Computed values

When CoNiIr (P3m1) is calculated with SevenNet-0 (machine-learned potential), the bulk modulus B0 is 267 GPa.

We ran DFT-r2SCAN on HfCoNiSi₂ (Cccm) ((001)-plane biaxial strain: +2.4%) and found that its largest Ni–ligand distance in the first coordination shell is 2.275 Å and its strain perpendicular to the (001) plane is -1.412 %.

We ran DFT-r2SCAN on EuSi2 (I41/amd) and found that its average volume per atom is 20.7 Å³ per atom. Measurements on EuSi2 (P6/mmm) find a volume of 21.24 Å³/atom (diffraction).

When Ru₃Ni₂Cu (P4mm) (-2.25% (001) biaxial strain, out-of-plane dimension fixed) is calculated with EV93, the N(E) within ~0.2 eV of EF is 1.206 states/eV per atom.

When Pt₂NiAgAl₈ (P2/m) is calculated with DFT-PBEsol, the N(E) within ~0.4 eV of EF is 0.347 states/eV per atom.

We ran GW (G0W0@PBE) on BaPd₂S₄ (P2₁/m) ((001)-plane biaxial strain: +0.8%) and found that its calculated minimum direct energy gap is 1.773 eV.

When Au9CuAg2 (Cmmm) (at 16 GPa) is calculated with r2SCAN+SOC, the calculated Eg is 0.00 eV.

When Ca₃MgZn₂N₂As₂ (Pm) is calculated with DD-r2SCANH, the calculated Eg is 1.31 eV.

When Sr4Zn (I4/mmm) (+2.4% biaxial strain in the (100) plane, other dimensions held) is calculated with DFT-HSE06, the calculated Eg is 0.00 eV.

We ran DFT-HSE06 on BaFeSeO6 (C2) (spins up-up-down-down) and found that its calculated Eg is 3.41 eV.

We ran DFT-r2SCAN on LaCoC₂ (P4₁) (remark: doubtful: the gap is so narrow that the bands may be crossed or inverted) and found that its calculated Eg is 0.05 eV.

When ordered Mo₂In₀.₅Al₀.₅C (P-6m2) is calculated with DFT-HSE06 (remark: doubtful: it includes the strain energy of another functional's geometry), the formation energy per atom is -0.10 eV per atom.

When ordered La₃Ga₀.₇₅Al₀.₂₅ (P4/mmm) is calculated with PET-OMat-S (machine-learned potential), the formation energy per atom is -0.24 eV per atom.

When Au8Li (I4/mmm) is calculated with DFT-HSE06, the calculated Eg is 0.00 eV.

When WSn₂S₄Se₂ (C2/m) is calculated with vdW-DF (remark: doubtful: it includes the strain energy of another functional's geometry), the formation energy per atom is -0.46 eV per atom.

We ran rVV10 on Al5N4As (R-3m) and found that its calculated Eg is 0.00 eV.

When BaAl₂TiO₆ (P4/mmm) is calculated with LAK, the average volume per atom is 10.5 Å³ per atom.

We ran HSEsol on C₁₈H₁₆S₂ (P2₁/c) (under 3 GPa) (remark: doubtful) and found that its directionally averaged hole effective mass (harmonic mean) is 2.585 mₑ.

When C₁₄H₉I (Pnma) (under 1.5 GPa) is calculated with vdW-DF2, the average volume per atom is 10.8 Å³ per atom. Experiment gives C14H9I (Pnma) at ambient pressure a volume of 11.48 Å³/atom (293 K, diffraction).

When ordered Sr₂Zn₀.₅Cd₀.₅Ge₂OS₆ (P-4) is calculated with DFT-PBEsol, the C33 is 81.37 GPa, the C44 is 18.25 GPa, the Poisson's ratio (Voigt–Reuss–Hill average) is 0.302, the longitudinal wave velocity of the polycrystalline aggregate is 4.489 km/s, the transverse wave speed cT in a polycrystalline solid is 2.393 km/s and the elastic-constant Debye temperature TD is 279.9 K.

When Ta7Mo (I4/mmm) (+1.5% biaxial strain in the (001) plane) is calculated with DFT-r2SCAN, the average volume per atom is 18.0 Å³ per atom.

We ran DFT-PBEsol on GaAl2P3 (Cc) (+1% uniaxial strain along [100]) and found that its electron effective mass is 0.34 mₑ.

When ZnIr₂Ge (Fm-3m) is calculated with PET-OMat-S (machine-learned potential), the longitudinal wave velocity of the polycrystalline aggregate is 4.288 km/s, the transverse wave speed cT in a polycrystalline solid is 1.875 km/s and the elastic-constant Debye temperature TD is 260.1 K.

We ran PET-OMat-S (machine-learned potential) on Cu₃Te₂ (Cmcm) and found that its formation energy per atom is 0.03 eV per atom.

We ran DFT-PBEsol on MgMnIr₂ (R-3m) and found that its average volume per atom is 13.8 Å³ per atom.

We ran DFT-PBEsol on TiNbAlC (P6₃mc) and found that its calculated Eg is 0.00 eV.

We ran DFT-r2SCAN on TiTa₂Mo (Pm-3m) and found that its formation energy per atom is -0.04 eV per atom.

We ran DFT-r2SCAN on MgPd3 (Pmmn) and found that its average volume per atom is 15.3 Å³ per atom.

We ran PET-MAD-S 1.6 (machine-learned potential) on HfAgGe₂ (P4/nmm) and found that its average volume per atom is 17.6 Å³ per atom.

We ran vdW-DF-C09 on Co2NiAl (Fm-3m) (+1.6% uniaxial strain along [111]) and found that its N(E) within ~0.2 eV of EF is 1.054 states/eV per atom, its mean Fermi velocity ⟨vF⟩ is 1.978 10⁵ m/s, its spin polarisation in the vicinity of the Fermi level is -56.70 % and its maximum atom-resolved spin moment is 0.906 μ_B.

We ran MACE-MPA-0 (machine-learned potential) on C4H8N2Te4 (C2/m) (remark: doubtful: it includes the strain energy of another functional's geometry) and found that its formation energy per atom is 0.05 eV per atom.

When Se (selenium) (Cmme) (under 1.5 GPa) is calculated with rVV10, the average volume per atom is 27.8 Å³ per atom. Measurements on Se (P21/c) at ambient pressure find a volume of 29.25 Å³/atom (150 K, diffraction).